| compound | symmetry | case | observed | method | result |
|---|---|---|---|---|---|
| Au2AgZn4 | R-3m | (0001) surface, 13.8 Å film | - | SevenNet-l3i5 (machine-learned potential) | surface energy 0.63 J m⁻² |
| SrZnO2 | Pnma, orthorhombic | (010) slab, film 5.0 angstroms in thickness | SrZnO2 (Pnma): band gap = 3.95 eV (nanostructure, optical absorption edge) | HSE | theoretical lowest direct band-gap energy E_dir 2.501 eV |